DFT results

compound  symmetry  system  method  remark  result  experimental value
(1 1 0)-oriented γ-CuTi-type AgTi surface  -  6.1 Å thick layer  PBEsol  -  surface formation energy 1.84 J m-2  -
(1 0 0)-oriented orthorhombic ordered In0.5Ga0.5P surface  Pmn2_1  8.0 Å thick layer  LDA  -  ionization energy 5.61 eV  -
M'-lutetium orthotantalate  P2/c  -  BLYP  doubtful: it relaxed to a cell whose proportions differ from the given one's by over 8%  mean atomic volume 13.1 Å³/atom  volume = 11.92 Å³/atom (diffraction)
α-molybdenum digermanide  -  -  PBEsol  -  mean atomic volume 15.5 Å³/atom  volume = 15.65 Å³/atom (diffraction)
spinel tin(IV) nitride  -  N_i^{0}, periodic cell with 28 atoms  PBEsol  -  largest host-atom relaxation distance 0.678 angstrom  -
tetragonal ZrHfGe2O8  P422  -  PBE  -  ΔHf -2.53 eV atom⁻¹  -
WCr2P3  P-6m2  neutral P-on-Cr antisite, 24-atom cell  PBE  -  DOS near EF (about ±0.4 eV) 0.561 states/eV per atom  -
rhombohedral ordered Mg0.5Zn0.5O  R3m  V_Mg^{0} (site 2 of 2), periodic cell with 32 atoms  PBE  -  average outward relaxation of the first-neighbor shell around the defect 0.240 angstrom; largest host-atom relaxation distance 0.245 angstrom  -
InGaN2  P-4m2  neutral Ga-on-In antisite, 32-atom cell, from the pure elements  LAK  doubtful: it includes the strain energy of another functional's geometry  defect formation energy -1.01 eV  -
SrSi2  P4132  (001) surface, 4.9 Å film  PBEsol  -  vacuum work function 3.39 eV  -
trigonal CrMo2WN4  P3m1  V_Cr^{0}, periodic cell with 32 atoms  PBE  doubtful  DOS near EF (about ±0.4 eV) 0.451 states/eV per atom  -
(10-10)-oriented wurtzite cadmium(II) telluride surface  -  7.9 Å thick layer  PBEsol  -  electron affinity 3.91 eV  CdTe (zinc blende, F-43m): electron affinity = 4.28 eV (300 K)